Computed values

DFT (PBEsol) predicts that fcc Ir (Fm-3m) has an average volume per atom of 14.0 Å³ per atom. Measurements on it find a volume of 14.15 Å³/atom (diffraction).